Simulation summary

Formula & Symmetry & Theory & Result & lab value \\
\hline
Y$_{2}$O$_{2}$(O$_{2}$) & P-3m1, no. 164 & HSE & cell volume per atom 14 Å³ per atom & Y2O2(O2) (P21/c): volume = 17.16 Å³/atom (diffraction) \\
NaCl-type lanthanum monoxide & - & anisotropic Eliashberg theory in r2SCAN & superconducting transition temperature from anisotropic Eliashberg theory with the r2SCAN functional 12.6 K & - \\
Li$_{3}$Zn$_{2}$SbO$_{6}$ & C2/m, no. 12 & r²SCAN & cell volume per atom 10 Å³ per atom & - \\
Y7In3N2 & I4/mmm & GGA-PBEsol & ρ 5.89 g cm⁻³; ΔE vs. competing phases 61 meV/atom; DOS(E$_{F}$) 0.24 per eV per atom & - \\
calcium peroxide & I4/mmm, no. 139 & HSE & calculated minimum direct energy gap 5.05 eV & - \\
ordered Mg$_{0.8}$Cd$_{0.2}$S & I-4m2, no. 119 & r²SCAN & cell volume per atom 23 Å³ per atom & - \\
Sc$_{3}$MgC$_{4}$ & Immm, no. 71 & linear response in r2SCAN & electron-phonon mass enhancement parameter λ 0.33 & - \\
YMg$_{2}$In$_{3}$ & P4/mmm, no. 123 & r²SCAN & cell volume per atom 24 Å³ per atom & - \\
Ba$_{3}$Lu$_{4}$O$_{9}$ & R3, no. 146 & TASK & excess of the minimum direct energy gap over E$_{g}$ (DFT, TASK functional) 0.08 eV & - \\
LuMoO4 & C2/c & r²SCAN & ρ 7.91 g cm⁻³; ΔE vs. competing phases 12 meV/atom; cohesive energy 6.44 eV atom⁻¹ & - \\
(102) famatinite Cu$_{3}$SbS$_{4}$ surface & I-42m, no. 121 & r²SCAN & γ$_{surf}$ 0.3 J m-2 & - \\
MnTaO$_{4}$ & P2$_{1}$/c, no. 14 & HSE & calculated energy gap 2.9 eV & - \\